Computed values

Crystal, Symmetry, System, Theory, Remark, Highest phonon wavenumber at q = 0 (without LO–TO splitting) [cm⁻¹], lab value
tetragonal Ti2Rh2CoCuAl2, "P-4m2, No. 115", -, DFT-r2SCAN, without LO-TO splitting, 358, -
rhombohedral Mg2ZrGeO6, "R3, No. 146", -, MACE-MPA-0 (machine-learned potential), without LO-TO splitting, 704, -
monoclinic Si (silicon), "C2/m, No. 12", -, GFN1-xTB (tight binding), without LO-TO splitting, 464, "Si (diamond cubic, Fd-3m): highest zone-centre phonon = 520 cm⁻¹ (single crystal, micro-Raman)"
trigonal Li2SiF6 (lithium hexafluorosilicate), "P321, No. 150", fixed Li2GeF6 cell, DFT-r2SCAN, without LO-TO splitting, 787, -
monoclinic C5H8F4N2O, "C2/c, No. 15", -, rVV10, without LO-TO splitting, 3038, -
trigonal MgSnSeTe, "P3m1, No. 156", -, rVV10, without LO-TO splitting, 278, -
rhombohedral CoNi2Sn4, "R-3m, No. 166", -, MACE-MPA-0 (machine-learned potential), without LO-TO splitting, 202, -
orthorhombic La4PTe3, "Cmmm, No. 65", -, DFT-HSE06, without LO-TO splitting, 257, -
orthorhombic CsKNb2O6, "Amm2, No. 38", -, DFT-PBEsol, without LO-TO splitting, 768, -
tetragonal BaAgZn6, "P4/mmm, No. 123", -, PET-MAD-S 1.6 (machine-learned potential), without LO-TO splitting, 179, -
tetragonal Ti8Fe3Ag, "P4/mmm, No. 123", -, EAM (force field), without LO-TO splitting, 285, -
orthorhombic Sc4W3S, "Cmmm, No. 65", -, DFT-PBEsol, without LO-TO splitting, 377, -